Mg$_2$CdP$_2$ (P$\bar{3}$m1, No. 164) | HSE | calculated min. direct gap 2.00 eV
Na$_5$Te$_3$ (I4/m, No. 87) | HSE | calculated min. direct gap 0.33 eV
SrCO$_3$ (R3m, No. 160) | HSE | calculated min. direct gap 6.46 eV
lepidocrocite (FeO(OH)) (Cmc2$_1$, No. 36) | r2SCAN+U | calculated min. direct gap 2.55 eV
Rb$_2$SnCl$_6$ (Fm$\bar{3}$m, No. 225) | HSE | calculated min. direct gap 3.79 eV [measured: optical gap 4.42 eV (powder, diffuse reflectance)]
K$_3$YF$_6$ (P2$_1$/c, No. 14) | HSE | calculated min. direct gap 8.96 eV
CsTl$_2$F$_3$ (I4/mmm, No. 139) | HSE | calculated min. direct gap 3.98 eV
Li3TaS4 (I-42m) | r2SCANh | calculated min. direct gap 3.99 eV | theoretical density 3.16 g/cm^3